Calculated properties

Formula, Symmetry, Case, Method, Remark, Result, measured
(110)-oriented zinc-blende gallium(III) phosphide surface, -, 15.4 Å thick film, PBEsol, -, computed band gap E_g 0.98 eV, "bulk GaP (cubic, F-43m): band gap = 2.26 eV (300 K)"
Mg4SiGe3N8, P1, -, HSE06, -, computed band gap E_g 4.31 eV, -
(0001)-oriented quartz-type germania surface, -, 9.4 Å thick film, LDA, -, surface energy 1.15 J/m², -
(11-20)-oriented CaGa2As2 surface, R-3m, 4.0 Å thick film, PBE, -, electron affinity (EA) 3.04 eV, -
hcp ruthenium metal, -, -, PW91, -, average DOS within approximately ±0.2 eV of the Fermi level 0.771 states/eV per atom; average Fermi velocity 7.050 10⁵ m/s, -
cesium hexabromoselenate (Cs2SeBr6), Fm-3m, -, HSE06@PBE, -, computed band gap E_g 2.68 eV, -
(100)-oriented Cu3Ti-type Cu3Sn surface, -, 6.4 Å thick film, PBEsol, -, average DOS within approximately ±0.2 eV of the Fermi level 0.387 states/eV per atom, -
Mg2ZnO3, P-3m1, biaxial ε_∥ = +3% in (0001) ∥ {111}_cubic, HSE03, -, computed maximum gap around the Fermi energy 4.357 eV; computed HOMO-LUMO gap 4.357 eV, -
molybdenum trifluoride (MoF3), R-3c, -, PBEsol, -, largest local magnetic moment (spin contribution) 2.301 μ_B, "ordered moment = 3 μB (distorted ReO3 type, for Mo)"
rock-salt magnesium sulphide, Fm-3m, "neutral magnesium self-interstitial, 54-atom supercell, Mg-rich conditions", PBE, -, formation energy E_f 4.91 eV, -
face-centered cubic nickel, -, -, LDA, -, mean atomic volume 10.1 Å^3/atom, "volume = 10.94 Å³/atom (293 K, diffraction)"
L21 LuAu2In, -, "scandium at the lutetium position, 25% Sc doping", PBE, -, average DOS within approximately ±0.4 eV of the Fermi level 0.391 states/eV per atom, -
CdMgBr2I2, Pmm2, "tellurium at the iodine position (next to 2 Cd), substituted fraction x = 1/8", LDA, doubtful, ΔE_sub 2.05 eV, -
Ge6STe5, P1, "carbon at the germanium position (site 4 of 6), substituted fraction x = 1/12", PBEsol, -, lattice parameter a 4.188 angstrom; length of lattice vector b 6.998 angstrom; lattice parameter c 10.73 angstrom; mean dopant–neighbour distance over the 6 closest atoms 2.842 angstrom; lattice volume change on a per-atom basis -2.721 %, -
tungsten telluride (WTe2), Pmn21, -, rev-vdW-DF2, -, average DOS within approximately ±0.4 eV of the Fermi level 0.289 states/eV per atom, -
nickel aluminum oxide (NiAl2O4), Fddd, "neutral vacant nickel site, 28-site supercell", HSE06, -, total spin magnetic moment of the cell 8 μ_B; largest local magnetic moment (spin contribution) 2.019 μ_B, -
NbP, I41md, -, optB88-vdW, doubtful: it includes the strain energy of another functional's geometry, formation energy from the elements -0.94 eV atom⁻¹, -
ZrO2, P42/nmc, "(100) surface, 5.4 Å film", PBE, -, electron affinity (EA) 2.31 eV, ZrO2 (phase not stated): electron affinity = 2.4 eV
K4SnSiO6, P21/m, -, r²SCAN, doubtful, harmonic average of the effective mass of holes over crystal directions 1.887 m₀; ΔE_mix vs. Pnma K2SnO3 and Pnma K2SiO3 37.14 meV atom⁻¹, -
ScSb3Te6, -, ultrathin sheet, PBE, -, mean nearest-neighbour distance 2.986 angstrom; out-of-plane distance between the outermost atoms 7.542 angstrom; lattice parameter a 8.546 angstrom; mean bond length at the Sc site for 6-fold coordination 2.990 angstrom; mean bond length at the Sb site for 6-fold coordination 3.095 angstrom, -
(100)-oriented Mn2Au5 surface, C2/m, 4.5 Å thick film, LDA, -, computed band gap E_g 0.00 eV, -
Hf2Se3S, -, ultrathin sheet, PBEsol, doubtful: the cell and its end members may not have kept one structure, E_mix (reference: HfSe2 and HfS2 sheets of the same type) 1.393 meV atom⁻¹, -
(010)-oriented CoNiSi2 surface, Pmc21, 11.5 Å thick film, LDA, -, electron work function 4.15 eV, -
(110)-oriented rock-salt rubidium hydride surface, Fm-3m, 8.4 Å thick film, PBEsol, -, electron affinity (EA) 0.87 eV, -
WMo3N4, P-3m1, -, r²SCAN, -, average DOS within approximately ±0.4 eV of the Fermi level 0.354 states/eV per atom, -
(110)-oriented YNbPd surface, I4mm, 11.4 Å thick film, PBEsol, -, computed band gap E_g 0.00 eV, -
Hf2S2SeTe, Pm, -, PET-OMat-S (machine-learned potential), doubtful: it includes the strain energy of another functional's geometry, formation energy from the elements -1.32 eV atom⁻¹, -
Hf3ZrO8, I-42m, "neutral vacant hafnium site (site 2 of 2), 48-site supercell", PBEsol, -, total spin magnetic moment of the cell 4.001 μ_B; largest local magnetic moment (spin contribution) 0.585 μ_B, -
thenardite (sodium sulphate), -, "(010) surface plane, 12.2 Å thick film", PET-MAD-S 1.6 (machine-learned potential), -, surface energy 0.49 J/m², -
NaLi7HfO6, P1, -, WC, doubtful: it includes the strain energy of another functional's geometry, formation energy from the elements -2.18 eV atom⁻¹, -
(11-20)-oriented EuGaAl2As surface, P3m1, 6.3 Å thick film, PBEsol, -, total magnetic moment per atom 1.38 μB per atom, -
(0001)-oriented D024 TiNi3 surface, -, 6.2 Å thick film, PBEsol, -, surface energy 2.47 J/m², -